Calculated properties

According to r2SCAN+D3(BJ), ZnHg$_{4}$SeTe$_{4}$ (space group No. 44) has a theoretical energy gap of 0.00 eV.

At the PBEsol level, ZnGa$_{3}$AsTe$_{4}$ (space group No. 1) (with the lattice vectors of ZnIn$_{3}$AsTe$_{4}$) shows a m$_{e}$* of 0.07 m_e.

According to PBEsol, SrAu$_{2}$GeS$_{2}$Se$_{2}$ (space group No. 18) (P21212 ordered phase, 46% dissimilar pairs) (remark: doubtful: it relaxed to a cell whose proportions differ from the given one's by over 8%) has an atomic volume of 25.2 A^3/atom.

According to r2SCAN+D3(BJ), C$_{8}$H$_{7}$BrO$_{2}$ (space group No. 2) (P = 6 GPa) (remark: without LO-TO splitting) has a highest-frequency Γ mode without LO–TO splitting of 3262 cm^-1.

According to PBEsol+D3(BJ), Cu$_{2}$ZnO$_{4}$ (space group No. 141) has a theoretical minimum vertical band gap of 0.450 eV.

At the PET-OMat-S (machine-learned potential) level, LaZnGa (space group No. 194) shows an E$_{f}$ of -0.54 eV/atom.

According to HSE06, Sn$_{4}$S$_{3}$Te (space group No. 65) (P = 4 GPa) has a theoretical energy gap of 0.00 eV.

According to MACE-MPA-0 (machine-learned potential), ScNbInC (space group P-3m1) has a bulk modulus B$_{0}$ of 112 GPa.

According to SevenNet-l3i5 (machine-learned potential), AgCu$_{4}$CoSn$_{2}$ (space group No. 25) (biaxially strained by -2% in the (010) plane) has an energy difference ΔE with respect to the unstrained lattice of 4.609 meV atom⁻¹ and an average in-plane stress (σ$_{xx}$ + σ$_{yy}$)/2 (tensile > 0) of -2.421 GPa.

According to HSE06, VBSbO (space group P4/nmm) (on the lattice of VBAsO) has a maximum site-projected spin moment of 2.176 μ_B.

At the r²SCAN level, SrNiSi2 (space group Cmcm) (on the lattice of SrNiGe2) shows a N(E) within ~0.2 eV of E$_{F}$ of 0.481 states/eV per atom.

At the PBEsol level, Zr$_{2}$Si (dizirconium silicide) (space group No. 140) shows an atomic volume of 18.8 A^3/atom. Experimentally, it has a volume of 19.29 Å³/atom (diffraction).

According to HSE06+D3(BJ), C$_{30}$H$_{32}$N$_{2}$O$_{2}$ (space group No. 2) (P = 4 GPa) (remark: doubtful: the cell isn't fully relaxed; without LO-TO splitting) has a highest-frequency Γ mode without LO–TO splitting of 3248 cm^-1.

According to r2SCAN-L, SrMgAg$_{5}$ (space group No. 119) (biaxially strained by +0.5% in the (001) plane) has a theoretical energy gap of 0.00 eV.

According to PET-MAD-S 1.6 (machine-learned potential), HfZrS$_{3}$ (space group No. 12) (under uniaxial strain of +2.4% in the [100] direction) has an atomic volume of 20.3 A^3/atom.

According to DD-r2SCANH, CsUO$_{3}$Br (space group No. 11) (under uniaxial strain of +2% in the [010] direction) has a theoretical energy gap of 4.92 eV.

At the LDA level, Na$_{2}$BeGeAs$_{2}$ (space group No. 156) shows an onset of the high-absorption region (α ≥ 10/μm) of 1.736 eV, a reflectivity R(λ = 589 nm) of 43.94 %, an index of refraction n for 589 nm light of 4.545, an absorption index k at 589 nm of 1.297, an index of refraction n for 193 nm light of 1.029 and an absorption index k at 193 nm of 2.370.

According to HSE06, Ba$_{2}$CaAs$_{2}$ (space group No. 72) has a crystallographic density D$_{x}$ of 4.308 g/cc, an average nearest-neighbor distance of 3.058 angstrom, a cell length a of 7.955 angstrom, a b of 12.99 angstrom, a lattice parameter c of 6.931 angstrom and a Ca-site bond length averaged over the 4 nearest neighbours of 2.928 angstrom.

At the r2SCAN+D3(BJ) level, C$_{6}$H$_{6}$N$_{2}$OS$_{2}$ (space group No. 4) (P = 0.5 GPa) shows an atomic volume of 10.8 A^3/atom. Experiment gives C6H6N2OS2 (P21) at ambient pressure a volume of 11.79 Å³/atom (203 K, diffraction).

At the vdW-DF2 level, Fe5Sn (space group C2/m) (spins ferromagnetic) shows a net magnetization of 1.89 μB/atom.

According to PBEsol, Mg4Zn3O7 (space group R3m) has an atomic volume of 9.5 A^3/atom.

According to PBEsol, ZrCrSb (space group No. 62) has a Debye temperature from elastic wave velocities of 328.2 K.

According to vdW-DF-cx, lanthanum zirconium oxide pyrochlore has an atomic volume of 14.2 A^3/atom. Experimentally, La2Zr2O7 (Fd-3m) has a volume of 14.26 Å³/atom (diffraction).

At the LDA level, V3C (space group Pnma) shows a N(E) within ~0.4 eV of E$_{F}$ of 0.820 states/eV per atom.

According to HSE06, ZnGa$_{2}$S$_{2}$TeSe (space group No. 1) (under uniaxial strain of +1.6% in the [001] direction) has an onset of the high-absorption region (α ≥ 10/μm) of 3.317 eV, a reflectivity R(λ = 589 nm) of 20.53 %, an index of refraction n for 589 nm light of 2.657, an absorption index k at 589 nm of 0.000, an index of refraction n for 193 nm light of 2.588 and an absorption index k at 193 nm of 1.908.

According to MS1, MgAg$_{2}$GeSe$_{4}$ (space group No. 1) has a hole effective mass (harmonic mean over directions) of 0.323 m_e and a median of the energy distribution of optical transitions of 4.316 eV.

According to r²SCAN, MnPtTe (space group No. 160) (under uniaxial strain of -1% in the [1$\bar{1}$00] direction) has a lattice parameter c of 10.98 angstrom, a crystallographic density D$_{x}$ of 9.984 g/cc, an average nearest-neighbor distance of 2.719 angstrom, a minimum first-shell distance around Pt of 2.719 angstrom and a longest Pt bond length in the first coordination shell of 2.747 angstrom.

At the PBEsol level, BiP (bismuth monophosphide) (space group No. 62) (P = 0.5 GPa) shows an atomic volume of 23.9 A^3/atom.

At the PBEsol level, Mg$_{2}$ZnHgSe$_{4}$ (space group No. 8) (+2% strain along the [100] axis, no transverse cell relaxation) shows a theoretical minimum vertical band gap of 0.883 eV.

According to r2SCAN+D3(BJ), Hf$_{2}$TaSe$_{6}$ (space group No. 148) (biaxially strained by -1.6% in the (0001) plane) has a N(E) within ~0.2 eV of E$_{F}$ of 0.364 states/eV per atom, an energy difference ΔE with respect to the unstrained lattice of 6.319 meV atom⁻¹ and an average in-plane stress (σ$_{xx}$ + σ$_{yy}$)/2 (tensile > 0) of -2.678 GPa.

At the evGW@r2SCAN level, C$_{6}$Cl$_{4}$S$_{4}$ (space group No. 14) shows a theoretical energy gap of 3.62 eV.

According to rSCAN, GaAsO$_{4}$ (gallium(III) arsenate) (space group No. 14) has an atomic volume of 9.5 A^3/atom. In the lab, GaAsO4 (P3121) shows a volume of 13.63 Å³/atom (293 K, diffraction).